First-principles data

optB88-vdW run on Mn1 Nb1 Pb2 Si2 in #12 (remark: doubtful: it includes the strain energy of another functional's geometry) finished: enthalpy of formation = 0.36 eV atom⁻¹
MACE-MPA-0+D3(BJ) (machine-learned potential) run on Sb2Te3 in R-3m, -4.5% biaxial strain in the (0001) plane, other dimensions held finished: lowest optical phonon frequency at Γ (imaginary shown as negative) = 64.93 cm^-1
revPBE run on delafossite PtCoO2, -2.25% biaxial strain in the (0001) plane finished: average vF = 5.591 10⁵ m/s
AM05 run on delafossite CuAlO2 in #166 finished: cell volume per atom = 10.0 Å^3/atom; vs experiment: volume 10.04 Å³/atom (diffraction)
optB86b-vdW run on Co4 Cu1 Ni3 in #47 finished: mean density of states in a window of roughly ±0.2 eV centred on EF = 1.163 states/eV per atom, spin polarization near the Fermi level = -73.06 %, max. atomic spin moment ms = 1.623 μB
PBEsol run on Cd3Hg3S5Te in P3m1 finished: cell volume per atom = 26.6 Å^3/atom
r2SCAN run on Co6 Nb1 Ta1 in #187 finished: mean density of states in a window of roughly ±0.2 eV centred on EF = 0.812 states/eV per atom
PBEsol run on As2 Cd1 Si1 in #160 finished: cell volume per atom = 24.5 Å^3/atom
PBEsol run on BaCo2As2 in I4/mmm, +1.5% biaxial strain in the (001) plane finished: out-of-plane strain ε⊥ for the (001) orientation = -2.002 %
PBE run on Ba2 O6 Ru1 Sn1 in #123 finished: cell volume per atom = 14.1 Å^3/atom
PBE+D3 run on Te in #221 finished: cell volume per atom = 31.9 Å^3/atom; vs experiment: Te (P3121): volume 33.94 Å³/atom (diffraction)
r2SCAN run on WMo2Al in Ama2, -2.4% uniaxial strain along [001] finished: mean density of states in a window of roughly ±0.2 eV centred on EF = 0.422 states/eV per atom, E(ε) − E(0) = 9.177 meV per atom, longitudinal stress in uniaxial tension (+) or compression (−) = -8.114 GPa
LDA run on 1T-SnSSe, -0.5% biaxial strain in the (0001) plane finished: effective mass of electrons = 0.31 mₑ
LDA run on Bi2 Cd1 in #139 (remark: doubtful) finished: average vF = 9.625 10⁵ m/s
BKS (force field) run on orthorhombic tridymite (SiO2) in C2221 finished: lowest optical phonon frequency at Γ (imaginary shown as negative) = 38.43 cm^-1
AM05 run on I1 Pb1 Sc1 Se2 in #119 finished: effective mass of electrons = 0.25 mₑ
MACE-MPA-0 (machine-learned potential) run on Cu1 O6 Sc1 Sn2 in #25 finished: enthalpy of formation = -1.84 eV atom⁻¹
PBE run on Al1 Ga1 In2 O4 in #162, -0.5% biaxial strain in the (0001) plane (remark: doubtful) finished: mean density of states in a window of roughly ±0.4 eV centred on EF = 0.040 states/eV per atom
PBEsol run on Na2MgSn in P63/mmc, +2% uniaxial strain along [0001] finished: lowest optical phonon frequency at Γ (imaginary shown as negative) = 47.51 cm^-1
PBEsol run on Al3 Eu2 Ga1 in #166, -2.25% biaxial strain in the (0001) plane finished: cell volume per atom = 19.9 Å^3/atom
PBEsol run on Co5 Ni4 Pd1 in #156, -2.25% biaxial strain in the (0001) plane finished: cell volume per atom = 10.6 Å^3/atom
LDA run on HgZnS2 in P3m1 finished: reciprocal of the direction-averaged inverse hole effective mass = 0.143 mₑ, G_VRH = 23.57 GPa, polycrystalline Young's modulus (Hill) = 63.79 GPa, single-crystal elastic constant C11 = 97.76 GPa, single-crystal elastic constant C12 = 55.54 GPa
PBEsol run on Ti2ZrMoS8 in C2/m finished: mass density = 3.941 g/cm3, average nearest-neighbor distance = 2.420 Å, cell parameter a = 11.47 Å, lattice parameter b = 6.836 Å, unit-cell parameter c = 6.873 Å, cell angle beta (conventional cell) = 122.5 °
PET-MAD-S 1.6+D3(BJ) (machine-learned potential) run on BiIr2NbS8 in Pmn21 (remark: without LO-TO splitting) finished: highest phonon wavenumber at q = 0 (without LO–TO splitting) = 395 cm^-1